1. C20H20S2 [P-1, no. 2]: r2SCAN+rVV10 volume 9.3 Å³ per atom; vs experimental value: volume 10.03 Å³/atom (300 K, diffraction)
2. MgCo2In5 [P42/m]: r2SCAN volume 20.1 Å³ per atom
3. MgTi2C [R-3m, no. 166]: r2SCAN volume 15.3 Å³ per atom
4. GeV(BO3)2 [R-3]: r2SCAN+U volume 9.0 Å³ per atom
5. Sr2RhC2 [P-3m1, no. 164]: r2SCAN volume 21.0 Å³ per atom
6. CuWO4 [P-1]: r2SCAN+U volume 14.3 Å³ per atom
7. ZrTiSi2 [P21/m, no. 11]: r2SCAN volume 16.3 Å³ per atom
8. Cs2UF8 [Imm2]: r2SCAN volume 20.0 Å³ per atom
9. Ba2Y2CuPtO8 [Pnma, no. 62]: r2SCAN volume 13.8 Å³ per atom; vs experimental value: volume 13.83 Å³/atom (diffraction)
10. La2Cu4Zn3Ga [P-4m2, no. 115]: r2SCAN volume 18.2 Å³ per atom
11. Ag4Al7 [C2/m, no. 12]: r2SCAN volume 16.3 Å³ per atom
12. Ni12CuGe3 [P4/mmm]: r2SCAN volume 11.0 Å³ per atom
13. Sc3HfSn2C2 [P3m1, no. 156]: r2SCAN volume 18.0 Å³ per atom
14. Mg2ZrPt [F-43m]: r2SCAN volume 18.1 Å³ per atom
15. Li2Mn2(SO4)3 [C2/c, no. 15]: r2SCAN+U volume 12.1 Å³ per atom
16. LiRh2Si2 [P4/mbm, no. 127]: r2SCAN volume 13.4 Å³ per atom